When CsAsI4 (space group Cmmm, orthorhombic) is calculated with GGA-PBEsol, the computed lowest direct bandgap is 1.017 eV. When an ultrathin sheet of GeSSe is calculated with GGA-PBEsol (remark: doubtful), the electron affinity (EA) is 5.90 eV. We ran PET-MAD-S 1.6+D3(BJ) (machine-learned potential) on V2O5 (space group P-1) (+3% biaxial strain in the (100) plane) and found that its strain energy per atom is 17.28 meV/atom and its mean in-plane normal stress in the tension-positive convention is 7.207 GPa. We ran LDA on silicon disulfide (SiS2) (space group P42/mnm, tetragonal) and found that its formation energy is -0.59 eV/atom. Experiment gives SiS2 (Ibam) a formation enthalpy of -250.6 kJ/mol (298 K). When LaYAl2O6 (space group R32, rhombohedral) (biaxially strained by -2.4% in the (0001) plane) is calculated with HSE06@PBE, the computed lowest direct bandgap is 6.475 eV. We ran GGA-PBE on HfVO4 (space group I-4m2, tetragonal) (biaxially strained by -1% in the (001) plane) and found that its average volume per atom is 12.5 Å³/atom. We ran GGA-PBE on ordered SnS0.25Se0.25Te0.5 (space group P2/m, monoclinic) (biaxially strained by +1.5% in the (001) plane) and found that its strain energy per atom is 2.301 meV/atom and its mean in-plane normal stress in the tension-positive convention is 0.883 GPa. We ran GGA-PBE on Sc2LuAlO6 (space group R3, rhombohedral) and found that its computed band gap is 4.36 eV. We ran r²SCAN on κ-alumina (biaxially strained by -1% in the (001) plane) and found that its CBM effective mass is 0.40 m0. When ordered Ge0.9Si0.1 (space group I-4m2, tetragonal) (biaxially strained by -2.4% in the (001) plane) is calculated with Tersoff (force field), the average volume per atom is 21.6 Å³/atom. We ran MACE-MPA-0 (machine-learned potential) on austenite (iron) (remark: not the ground state) and found that its G_VRH is 75.59 GPa, its modulus of elasticity (Hill average) is 162.3 GPa, its elastic modulus C11 is 113.7 GPa, its elastic modulus C12 is 38.25 GPa and its elastic modulus C44 is 120.0 GPa. When it is measured, the Young's modulus is 120 GPa (austenite (fcc), 1185 K, dynamic technique), the C11 is 154 GPa (γ (fcc), single crystal, 1428 K, adiabatic, approximate), the C12 is 122 GPa (γ (fcc), single crystal, 1428 K, adiabatic, approximate) and the C44 is 77 GPa (γ (fcc), single crystal, 1428 K, adiabatic, approximate). When Fe (α, bcc, Im-3m) is measured, the shear modulus is 84 GPa. When AlIn5NAs5 (space group Pm, monoclinic) is calculated with PBE+D3(BJ) (remark: doubtful: it includes the strain energy of another functional's geometry), the formation energy is -0.06 eV/atom. When stannous fluoride (SnF2) (space group P41212, tetragonal) (under biaxial strain of +2% in the (110) plane, other dimensions fixed) is calculated with GGA-PBE (remark: without LO-TO splitting), the maximum zone-center phonon frequency (no LO-TO splitting) is 420 cm^-1. When L12 ZrRh3 is calculated with SevenNet-0 (machine-learned potential), the average volume per atom is 15.7 Å³/atom. When it is measured, the volume is 15.14 Å³/atom (diffraction). When antifluorite K2ReBr6 (space group Fm-3m) (-1.2% biaxial strain in the (001) plane) is calculated with GGA-PBEsol (remark: not the ground state), the maximum atom-resolved spin moment is 2.292 Bohr magnetons. When YSc2Ga3N6 (space group C2, monoclinic) (under biaxial strain of +1.5% in the (010) plane, other dimensions fixed) is calculated with PET-OMat-S+D3(BJ) (machine-learned potential), the strain energy per atom is 6.980 meV/atom and the mean in-plane normal stress in the tension-positive convention is 6.517 GPa.